Simulation summary

Experimentally, NaClO3 (P213) has a = 6.55 Å (NaClO3 type). At the revTPSS level, cubic sodium chlorate shows an a of 6.672 Å.

Measurements on SrSO4 (Pnma) find a = 8.371, b = 5.355, c = 6.87 Å (diffraction, on the paper's own axes). According to AM05, celestine (SrSO4) (Pnma) has an a of 8.382 Å, a lattice constant b of 5.394 Å and a c of 6.904 Å.

According to r²SCAN0, Ba6SbB3S12 (P21/c) has an a of 12.965 Å, a lattice constant b of 21.185 Å, a c of 8.491 Å and an interaxial angle β of 101.91 degrees.

Experimentally, CuInSe2 (I-42d) has a shear modulus of 21.81 GPa (polycrystal, 295 K, from pulse-echo speeds of sound), a Young's modulus of 58.94 GPa (polycrystal, 295 K, from pulse-echo speeds of sound) and a Poisson's ratio of 0.35 (polycrystal, 295 K, from pulse-echo speeds of sound). According to MS2, chalcopyrite copper indium diselenide (No. 122) has a rigidity modulus μ of the isotropic aggregate of 22.1 GPa, a polycrystalline Young's modulus E of 59.2 GPa, a ν$_{iso}$ of 0.337, a C$_{11}$ of 77.7 GPa, a C$_{12}$ of 51.5 GPa and a C$_{13}$ of 51.8 GPa.